Calculated properties

* Ni5Pd3 [I4/mmm]: MEAM (force field) atomic volume 12.7 Å3/atom
* WPtTe₄ [P2/m]: r2SCAN+rVV10 atomic volume 26.3 Å3/atom
* PbSn₃O₈ [Cmmm]: GGA-PBE atomic volume 13.1 Å3/atom
* wurtzite ZnSe [P63mc], +2% biaxial strain in the (0001) plane: GGA-PBE atomic volume 24.3 Å3/atom [experimental value: unstrained ZnSe (P63mc): volume 22.39 Å³/atom (diffraction)]
* dinickel germanide (Ni₂Ge) [P6₃/mmc], under uniaxial strain of +3% in the [0001] direction: GGA-PBEsol atomic volume 11.6 Å3/atom
* NaLaZr2O6 [P4/mmm], at 2 GPa: LDA atomic volume 13.3 Å3/atom
* Mg₆WSO₁₂ [R-3]: PET-OMAD-S (machine-learned potential) atomic volume 10.2 Å3/atom
* Mg₂SnSiO₆ [R3]: r²SCAN atomic volume 9.9 Å3/atom
* Be₄SeS₃ [P-43m]: PET-OMat-S (machine-learned potential) atomic volume 15.2 Å3/atom
* Sn₄GeS₅Se₅ [P3m1], under uniaxial strain of -2% in the [11-20] direction: PET-OMat-S+D3(BJ) (machine-learned potential) atomic volume 23.3 Å3/atom
* LaPbAlTiO₆ [I-4m2]: r²SCAN atomic volume 11.5 Å3/atom
* cubic copper(I) selenide: r²SCAN atomic volume 16.1 Å3/atom [experimental value: Cu2Se (F-43m): volume 16.60 Å³/atom (diffraction)]
* HgZnSe₂ [R3m]: GGA-PBEsol atomic volume 25.6 Å3/atom
* Tl₂AgInCl₆ [P-3m1]: GGA-PBE atomic volume 31.4 Å3/atom
* cubic cobalt monogermanide, 2 GPa: LDA atomic volume 11.6 Å3/atom
* lead (Pb) [I4₁/amd]: r²SCAN atomic volume 32.1 Å3/atom [experimental value: Pb (Fm-3m): volume 30.33 Å³/atom (diffraction)]
* HfSi5C4Ge2 [Pmm2], +0.8% biaxial strain in the (100) plane: GGA-PBE atomic volume 14.6 Å3/atom
* CaPbSn₂O₆ [Pmm2], 2.5 GPa: PET-MAD-S 1.6 (machine-learned potential) atomic volume 13.2 Å3/atom
* ilmenite (TiFeO₃), under uniaxial strain of +1% in the [0001] direction: SevenNet-0 (machine-learned potential) atomic volume 11.0 Å3/atom [experimental value: unstrained TiFeO3 (R-3): volume 10.53 Å³/atom (diffraction)]
* L12 Pt₃Ni: EAM (force field) atomic volume 13.9 Å3/atom
* ZnReS4 [P2/m], at 12 GPa: SevenNet-l3i5 (machine-learned potential) (remark: doubtful: it relaxed to a cell whose proportions differ from the given one's by over 8%) atomic volume 15.3 Å3/atom
* Zn5Se2Te3 [I-4m2], -3% uniaxial strain along [001]: Stillinger-Weber (force field) atomic volume 25.9 Å3/atom
* WSiAs [P4/nmm]: r²SCAN atomic volume 15.4 Å3/atom
* Ni3Fe [R-3m], -3.6% uniaxial strain along [0001]: EAM (force field) atomic volume 10.8 Å3/atom [experimental value: unstrained Ni3Fe (Pm-3m): volume 11.14 Å³/atom (diffraction)]
* SrCdF4 [R-3m]: GGA-PBEsol atomic volume 14.5 Å3/atom
* Pd [Fm-3m]: r²SCAN atomic volume 15.0 Å3/atom [experimental value: volume 14.75 Å³/atom (diffraction)]
* TaC [P3m1]: GGA-PBEsol atomic volume 13.7 Å3/atom [experimental value: TaC (Fm-3m): volume 11.04 Å³/atom (diffraction)]
* YGaN₂ [P-4m2]: GGA-PBE atomic volume 15.0 Å3/atom
* tetragonal CsO2 [I4/mmm]: GGA-PBEsol atomic volume 22.1 Å3/atom [experimental value: volume 24.55 Å³/atom (diffraction)]
* Ta3Mn3Sb2 [Pmm2], +1.2% biaxial strain in the (010) plane: GGA-PBE atomic volume 16.9 Å3/atom
* LiNbO3-type lithium tantalate: GGA-PBE atomic volume 10.7 Å3/atom [experimental value: volume 10.56 Å³/atom (diffraction)]
* A15 Ta3Au [Pm-3n]: vdW-DF-cx atomic volume 17.5 Å3/atom [experimental value: volume 17.78 Å³/atom (diffraction)]